{"formula": "bcc K", "case": "(1 1 0) slab, t_film = 11.2 Å", "xc": "PBEsol", "E_vac − EF [eV]": 2.45, "expt.": "work function 2.39 eV (single crystal, (110) face)"}
{"formula": "Sb2Te3", "sg": "R-3m", "case": "sheet, 3 layers", "xc": "HSE06", "computed band gap [eV]": 0.42, "expt.": "bulk Sb2Te3 (R-3m): band gap 0.28 eV"}
{"formula": "Cr2AlB2 MAB phase", "case": "gallium substituting for aluminum, ε_biaxial = +1%, strain plane (100) in the ordered-cell basis, doping level 1/5", "xc": "SevenNet-0 (machine-learned potential)", "substitution energy E_sub [eV]": 0.60}
{"formula": "fcc Pt", "xc": "WC", "remark": "doubtful", "density of states within about 0.4 eV of the Fermi energy [states/eV per atom]": 1.555}
{"formula": "CoNiSi4", "sg": "#166", "xc": "LDA", "density of states within about 0.4 eV of the Fermi energy [states/eV per atom]": 0.184}
{"formula": "ordered Mg0.5Zn0.5Cl2", "sg": "#10", "case": "sheet, 1-layer slab", "xc": "HSE06@PBE", "CBM depth below vacuum [eV]": 2.90}
{"formula": "HfO2", "sg": "#137", "case": "neutral hafnium self-interstitial, biaxially strained by -3% in the (001) plane, supercell of 24 atoms, oxygen-rich", "xc": "PBEsol", "remark": "doubtful", "ΔEf [eV]": 16.62}
{"formula": "MgZnPI", "sg": "#156", "case": "(11-20) slab, t_film = 8.5 Å", "xc": "optB88-vdW", "CBM depth below vacuum [eV]": 3.90}
{"formula": "AgPtCu", "sg": "#156", "case": "gold substituting for platinum, dopant: Au, 25%", "xc": "r2SCAN", "density of states within about 0.4 eV of the Fermi energy [states/eV per atom]": 0.367}
{"formula": "MgHf2O5", "sg": "#63", "case": "(0 0 1) slab, t_film = 10.4 Å", "xc": "rSCAN", "IP [eV]": 5.71}
{"formula": "FeCo3", "sg": "P-6m2", "xc": "PBEsol", "net spin moment [Bohr magnetons per atom]": 1.70}
{"formula": "SnO", "sg": "#31", "case": "sheet, 2 monolayers", "xc": "rVV10", "CBM depth below vacuum [eV]": 3.23, "expt.": "SnO (P4/nmm): electron affinity 3.8 eV (printed film about 4 nm thick, UPS)"}
{"formula": "CsKMg2F6", "sg": "#225", "xc": "PBEsol", "mean electronic dielectric constant ε∞": 2.300, "direction-averaged n(0)": 1.517, "ne − no": 0.000}
{"formula": "MgCdZn2Te4", "sg": "#8", "case": "(0 1 0) slab, t_film = 6.7 Å", "xc": "PBE", "average nearest-neighbor distance ⟨dNN⟩ [Å]": 2.681, "slab thickness d between the centres of the outermost atoms [Å]": 4.932, "shortest interatomic distance [Å]": 2.609}
{"formula": "SnSi2", "sg": "#74", "case": "(1 0 0) slab, d_slab = 4.0 Å, hydrogen termination", "xc": "PBEsol", "distance between the slab's top and bottom atomic planes, not counting H [Å]": 2.224, "minimum pair distance r_min (H atoms omitted) [Å]": 2.336}
{"formula": "Ta6AlSiC4", "sg": "#187", "case": "arsenic substituting for silicon, 1/4 substitution", "xc": "PBE", "density of states within about 0.4 eV of the Fermi energy [states/eV per atom]": 0.348}
{"formula": "FeCo2", "sg": "#63", "case": "(0 0 1) slab, t_film = 8.1 Å", "xc": "MACE-MPA-0 (machine-learned potential)", "γ_surf [J/m2]": 2.09}
{"formula": "InGaSb2", "sg": "P-4m2", "case": "neutral Sb vacancy (next to 4 In), 24-atom cell", "xc": "RPBE", "computed energy gap between occupied and unoccupied states [eV]": 0.000}
{"formula": "Rb2SnBr5Cl", "sg": "#107", "xc": "PBE+D3", "remark": "doubtful", "mh* (harmonic average over directions) [m0]": 1.412}
{"formula": "HfNbAl6", "sg": "#12", "xc": "PET-MAD-S 1.6 (machine-learned potential)", "lowest optical phonon frequency at Γ (imaginary shown as negative) [cm^-1]": 146.8}
{"formula": "TiNbC2", "sg": "#166", "case": "(10-10) slab, t_film = 4.5 Å", "xc": "PBE", "remark": "doubtful: it includes the strain energy of another functional's geometry", "γ_surf [J/m2]": 3.92}
{"formula": "PbCdSeTe", "sg": "#160", "case": "(11-20) slab, t_film = 4.3 Å", "xc": "PET-OMAD-S (machine-learned potential)", "γ_surf [J/m2]": 0.19}
{"formula": "Al2WMo3", "sg": "P2/m", "xc": "PBEsol", "atomic volume [Å³ per atom]": 15.2}
{"formula": "HfPtSSe3", "sg": "#6", "xc": "LDA", "remark": "without LO-TO splitting", "top zone-centre optical mode [cm^-1]": 388}
{"formula": "InAlO3", "sg": "R3c", "xc": "PBE", "computed direct gap Eg,dir [eV]": 2.279}
{"formula": "TaMoSe4", "sg": "#187", "case": "vanadium substituting for molybdenum, 1-in-4 doping, with -0.75% equibiaxial strain parallel to (0001)", "xc": "rev-vdW-DF2", "remark": "doubtful", "density of states within about 0.4 eV of the Fermi energy [states/eV per atom]": 0.518}
{"formula": "demicheleite-(I) (BiSI)", "xc": "AM05", "ΔHf [eV/atom]": -0.44, "expt.": "formation enthalpy -116.3 kJ/mol, or -0.4018 eV/atom (powder, 298 K, decomposition pressure measurements)"}
{"formula": "Pt4GeSi", "sg": "C2/m", "case": "(100) surface, 13.3 Å film", "xc": "PBEsol", "γ_surf [J/m2]": 1.36}
{"formula": "Cs5RbO6", "sg": "Imm2", "xc": "PBE+D3(BJ)", "atomic volume [Å³ per atom]": 25.8}
{"formula": "SnSSe", "sg": "P3m1", "case": "sheet, 3 layers", "xc": "PBE+D3(BJ)", "cleavage energy Ecl [J/m2]": 0.35}
{"formula": "MgCdSSe", "sg": "Pmm2", "xc": "PBEsol", "a [Å]": 4.163, "cell length b [Å]": 4.170, "cell length c [Å]": 5.826}
{"formula": "ordered In0.25Ga0.75P", "sg": "#160", "case": "antimony substituting for phosphorus (site 2 of 4), 1/16 substitution", "xc": "PBE", "substitution energy E_sub [eV]": 0.89}